1. LaTaON2 (space group Fmmm), start: r²SCAN: G0W0@r²SCAN minimum direct G0W0 band gap (r2SCAN starting point) 1.63 eV, energy of the minimum direct gap above Eg in r²SCAN-based G₀W₀ 0.05 eV; vs measured: LaTaON2 (alloy, Imma): band gap = 2.0 eV (optical measurement)
2. ZnGaON (space group Pca2_1): HSE06 hybrid DFT formation energy from the elements -1.05 eV/atom
3. monoclinic Fe2(SO4)3: HSE06 hybrid DFT (remark: the magnetic order is undecided) largest atomic magnetic moment 4.10 μB, magnetic polarization J 0.00 T, ferromagnetic stabilization energy relative to the lowest competing magnetic order -14 meV per magnetic atom; vs measured: ordered moment = 4.52 μB (monoclinic, for Fe, neutron diffraction)
4. BaSn2 (space group P-3m1), (11-22) surface: r²SCAN+rVV10 surface energy per unit area 0.63 J m⁻²
5. Li6UO6 (space group R-3m): Boltzmann equation in r²SCAN coherence fraction κC/(κP + κC) at room temperature from r2SCAN BTE calculations 4.96 %, max/min LTC anisotropy at room temperature (DFT-r2SCAN + BTE) 1.00, lattice thermal conductivity along the least conductive direction at room temperature (BTE, r2SCAN) 10.86 W/m·K, mean phonon Γ/ω at room temperature (r2SCAN BTE) 2.46 %, Tr(κL)/3 (r2SCAN, T = 300 K) 10.87 W/m·K
6. CaAg2(CO3)2 (space group R-3): the Bethe-Salpeter equation for an X-ray absorption spectrum (on r²SCAN's bands) X-ray absorption cross section at the first maximum of the carbon K edge from the Bethe–Salpeter equation 8.10 Mb
7. Bi2In4Se9 (space group P-3c1): strained cells' stresses (r²SCAN) longitudinal modulus used as AMSET input 88 GPa
8. CrCo3 (space group P-6m2), start: r²SCAN: G0W0@r²SCAN Z(EF) from r2SCAN-based G0W0 0.62, G0W0 band narrowing at the Fermi level (r2SCAN starting point) 11 %, occupied bandwidth from G₀W₀ on top of r²SCAN 9.67 eV
9. MgZn4Te5 (space group P3m1): AMSET without the carriers' screening of phonons (r²SCAN's bands fitted to HSE06's, with spin-orbit coupling) AMSET-calculated electron mobility μe at 900 K 91 cm2/V·s, peak n-type thermoelectric power factor S²σ at 900 K from AMSET 14.2 μW/(cm K²), Seebeck coefficient calculated with AMSET at 900 K and an electron concentration of 10¹⁹ cm⁻³ -243 μV K⁻¹, maximum n-type thermoelectric figure of merit at 900 K for an assumed κL 0.47, polar optical phonon scattering rate of electrons in the pure crystal at 900 K 81.8 per ps, ratio of POP to total scattering rate for electrons in the pristine crystal at T = 900 K 90 %
10. ZnAlSbTe (space group Pca21), temperature: 300: HSE06 hybrid DFT maximum directional lattice thermal conductivity κ_lat at room temperature (BTE with HSE06 force constants) 12.54 W/m·K, mean lattice contribution to the thermal conductivity at room temperature with all elements monoisotopic (Boltzmann equation, HSE06) 11.37 W/m·K, four-phonon scattering fraction for heat-carrying phonons at room temperature (BTE, HSE06) 11.7 %, phonon mean-free-path at a normalised accumulated thermal conductivity of 0.5 at room temperature (Peierls–Boltzmann equation, HSE06) 232.5 nm, HSE06 lattice thermal conductivity in the a direction at room temperature from the phonon BTE 9.93 W/m·K, κ_lat along the b axis at room temperature from the phonon Boltzmann equation in HSE06 10.72 W/m·K
11. Bi2SnTe4 (space group R-3m): HSE06 hybrid DFT (remark: without spin-orbit coupling) calculated bandgap 0.83 eV
12. ZnAlON (space group Pmc2_1): HSE06 hybrid DFT calculated bandgap 3.44 eV
13. Na3Cd5 (space group I-4m2), (114) face: r²SCAN+rVV10 surface energy per unit area 0.51 J m⁻²
14. AgMgInTe3 (space group Cm): DD-r²SCANH with spin-orbit coupling calculated bandgap 1.38 eV
15. β-MoB (space group Cmcm): optB86b-vdW mass per unit volume 8.58 g/cm³, E_compound − E_competing phases 10 meV per atom, DOS at EF 0.47 per eV per atom; vs measured: density = 8.4 g/cm³ (β)
16. ZrAuZn2 (space group Cmcm): r2SCAN meta-GGA bulk modulus 126 GPa
17. Sr3Ag (space group Pnma): r2SCAN meta-GGA current spin polarization P (majority minus minority) -12 %, minimum plasma energy ħω_p over all directions 1.77 eV, maximum plasma frequency over all directions 2.20 eV, ρλ product 38.1 10⁻¹⁶ Ω m², ρ × λ (best axis) 32.8 10⁻¹⁶ Ω m², worst-axis ρλ product 48.4 10⁻¹⁶ Ω m²
18. LiBa2Ag3Bi4 (space group P-4m2), gap: HSE06, wavelength: 365, period: 100, width: 30, height: 150: Meep, on PBEsol WGP extinction ratio at 365 nm 28.0 dB, transmittance of the wire-grid polariser at a wavelength of 365 nm 66 %
19. Lu4As2O9 (space group P1): r²SCANh formation energy from the elements -2.87 eV/atom
20. Co4Ni3 (space group R-3m), (10-14) face: r²SCAN+rVV10 surface energy per unit area 2.78 J m⁻²
21. PbY2Te4 (space group Pnma), (001) face: r2SCAN meta-GGA IP 5.32 eV
22. CdZn3Se4 (space group Pmn2_1): HSE06 hybrid DFT total magnetic moment per atom 0.00 μB per atom
23. Ho2Rh3Sn5 (space group Cmc2_1), (021) face: r2SCAN meta-GGA surface energy per unit area 1.13 J m⁻²
24. MgPt3Ga3 (space group R3m): r2SCAN meta-GGA electrical resistivity at 300 K 17.0 micro-ohm cm
25. Y6RuO12 (space group R-3): r2SCAN meta-GGA mass per unit volume 5.37 g/cm³, E_compound − E_competing phases 14 meV per atom, cohesive energy 6.69 eV/atom
26. InAl2N3 (space group Cmc2_1): HSE06 hybrid DFT calculated min. direct gap 3.55 eV, calculated energy gap including spin-orbit interaction 3.55 eV, mass per unit volume 4.94 g/cm³, E_compound − E_competing phases 34 meV per atom
27. K2Na3SiP3 (space group Pnma): HSE06+D3 formation energy from the elements -0.54 eV/atom
28. K2W2O7 (space group P2_1/c), (010) face: r2SCAN meta-GGA IP 5.86 eV
29. Ba5(BO3)3(CN) (space group C222_1): r2SCAN meta-GGA bulk modulus 66 GPa
30. L21 Pd2ZrAl, (111) face: r2SCAN meta-GGA work function 4.59 eV
31. BaMg2O3 (space group Immm): AMSET without the carriers' screening of phonons (r²SCAN's bands fitted to HSE06's, with spin-orbit coupling) AMSET-calculated electron mobility μe at 900 K 4 cm2/V·s, peak n-type thermoelectric power factor S²σ at 900 K from AMSET 2.8 μW/(cm K²), Seebeck coefficient calculated with AMSET at 900 K and an electron concentration of 10¹⁹ cm⁻³ -372 μV K⁻¹, maximum n-type thermoelectric figure of merit at 900 K for an assumed κL 0.18, AMSET electron mobility along the second-best axis at 900 K 3 cm2/V·s, polar optical phonon scattering rate of electrons in the pure crystal at 900 K 785.1 per ps
32. zircon-type ScPO4: r2SCAN meta-GGA average volume per atom 10.5 Å³/atom; vs measured: volume = 10.43 Å³/atom (diffraction)